DFT results

PBEsol gives trigonal AgInTe2 (silver indium telluride) (P3m1, trigonal) a volume of 33.0 Å3/atom. In the lab, AgInTe2 (I-42d) shows a volume of 33.02 Å³/atom (diffraction).
HSE06 predicts that a tetragonal gadolinium niobate(101) slab (film thickness 9.4 Å) (remark: doubtful: the cells may differ in a second way, such as a distortion that only some of them made, so their differences needn't come from the stated change) has a computed band-gap energy of 5.12 eV. Measurements on bulk GdNbO4 (monoclinic fergusonite, C2/c) find a band gap of 4.93 eV (powder, UV-vis diffuse reflectance).
DD-RSH-CAM gives a substitutional oxygen impurity at the carbon site in 2H-silicon carbide (P6_3mc, hexagonal) (1-in-18 replacement) a computed widest DOS gap near the Fermi level EF of 1.305 eV and a computed electronic gap between occupied and empty levels of 1.148 eV. When undoped SiC (2H, P63mc) is measured, the band gap is 3.2 eV.
HSE06 gives a (10-10) slab of hexagonal Mg3La3Pt2Pd intermetallic (P-62m, hexagonal) (film thickness 6.6 Å) a computed band-gap energy of 0.00 eV.
r2SCAN+rVV10 predicts that monoclinic GeBi2Se4 (Cm, monoclinic) has a hole eff. mass (directional harmonic avg.) of 0.463 m_0.
PBEsol predicts that monoclinic ZnN6 (zinc nitride) (C2, monoclinic) has a hole eff. mass (directional harmonic avg.) of 1.768 m_0.
HSE06 predicts that a hexagonal TaWCN(11-20) slab (P-6m2, hexagonal) (film thickness 7.3 Å) has a DOS within ~0.2 eV of EF of 0.408 states/eV per atom.
r²SCAN predicts that a neutral Cr vacancy in CeCr2CSi2 (P4/mmm) (24-atom cell) has a maximum host-atom displacement of 0.146 Å.
mBEEF predicts that a neutral silver-site vacancy in tetragonal BaAgO2 (barium silver oxide) (P4/mmm, tetragonal) (32-atom cell, chemical potentials of the pure elements) (remark: doubtful: it includes the strain energy of another functional's geometry) has a defect formation energy of 0.49 eV.
r2SCAN+SOC gives a neutral Mg vacancy (site 2 of 5) in CaMg14Zr (P4/mmm) (32-atom cell, from the pure elements) (remark: doubtful: it includes the strain energy of another functional's geometry) a defect formation energy of 0.95 eV.
rSCAN gives an ultrathin sheet of monoclinic VTeI (P2_1/m, monoclinic) (2 monolayers) an electron affinity χ of 4.56 eV.
SOGGA gives a substitutional antimony impurity at the germanium site in tetragonal VWGeSi3 (P4mm, tetragonal) (1-in-4 replacement) a DOS within ~0.4 eV of EF of 0.304 states/eV per atom.
optPBE-vdW gives a substitutional hafnium impurity at the niobium site (next to 1 C and 4 N) in trigonal AlNbCN (P3m1, trigonal) (1-in-12 replacement) (remark: doubtful: it includes the strain energy of another functional's geometry) a substitution energy E_sub of -0.94 eV.
rMS-RPBEl gives the (100) surface of Ga2SbS4 (I4/m) (7.2 Å film) an E_vac − EF of 5.36 eV.
OFR2 gives tetragonal SrMgTiPt2 intermetallic (I-4m2, tetragonal) a DOS within ~0.2 eV of EF of 0.845 states/eV per atom.
r²SCAN gives a substitutional aluminum impurity at the silicon site in tetragonal TiTa2Si2 (titanium tantalum silicide) (P4/mbm, tetragonal) (1-in-12 replacement) a substitution energy E_sub of 0.89 eV.